Computed values

SnBiSbSe₄ [R3m], two-dimensional crystal, 1 layer
functional: LDA
remark: doubtful
EA: 5.17 eV

rock-salt PbSe [Fm-3m], (001) surface, 9.3 Å film
functional: r²SCAN
EA: 3.60 eV
experiment: PbSe (Fm-3m): electron affinity 4.2 eV

AlScGaN₃ [I4mm], (110) face, 4.3 Å film
functional: GGA-PBE
EA: 2.80 eV

ordered AlAs₀.₅Sb₀.₅ [P3m1], (11-20) face, 6.3 Å film
functional: GGA-PBE
EA: 4.61 eV

Ga₂Al₂N₃As [Cm], (010) face, 8.4 Å film
functional: GGA-PBE
EA: 3.93 eV

SnO2 [I-42d], (110) surface, 8.3 Å film
functional: HSE06@PBE
EA: 6.31 eV
experiment: SnO2 (P42/mnm): electron affinity 4.8 eV

ZnSe, (110) face, 12.2 Å film
functional: r²SCAN
EA: 3.87 eV
experiment: electron affinity 4.12 eV ((110) face, photoemission ionisation energy minus band gap)

HfGeO₄ [Cmmm], (100) face, 13.1 Å film
functional: r²SCAN
EA: 6.84 eV

CrPS₄ [C2/m], two-dimensional crystal, 2 layers
functional: LDA
EA: 5.29 eV

SnGeSi₄ [Imm2], (010) face, 8.1 Å film, hydrogen-capped
functional: r²SCAN
EA: 3.55 eV

ordered Sn₀.₂₅Si₀.₇₅ [Pmn2₁], (100) face, 4.0 Å film, hydrogen-capped
functional: HSE06@PBE
EA: 2.74 eV

Sc3InAlN5 [Imm2], (010) surface, 4.5 Å film
functional: GGA-PBEsol
EA: 2.89 eV

cubic diamond (C), (111) face, 8.2 Å film, hydrogen-capped
functional: rev-vdW-DF2
EA: 1.41 eV

LuCuNI [P3m1], (11-20) surface, 3.7 Å film
functional: PBE+D3(BJ)
EA: 2.10 eV

marcasite-type FeP2 [Pnnm], (010) surface, 16.8 Å film
functional: GGA-PBEsol
remark: doubtful
EA: 5.23 eV

orthorhombic ZnSiN2 [Pna21], (100) surface, 5.2 Å film
functional: AM05
EA: 3.06 eV

ordered MgS₀.₅Se₀.₅ [R3m], (11-20) face, 18.2 Å film
functional: HSE06@PBE
EA: 2.95 eV

Ag₂S [Cmcm], (010) face, 6.9 Å film
functional: r²SCAN
EA: 3.98 eV
experiment: Ag2S (P21/c): electron affinity 3.66 eV

BiSbSeTe₂ [R3m], two-dimensional crystal, 3 layers
functional: revPBE+D3(BJ)
remark: doubtful
EA: 4.60 eV

InAl₂P₂As [Imm2], (100) face, 6.0 Å film
functional: PBE0@PBE
EA: 4.38 eV

BiSbSe₃, two-dimensional crystal
functional: PW91
EA: 4.77 eV

Ge-IV, (110) face, 7.4 Å film, hydrogen-capped
functional: revPBE
EA: 4.01 eV

ordered Mg₀.₅Zn₀.₅O [P3m1], (11-20) face, 4.9 Å film
functional: GGA-PBEsol
EA: 3.48 eV

Si, (001) face, 10.9 Å film, hydrogen-capped
functional: GGA-PBE
EA: 3.82 eV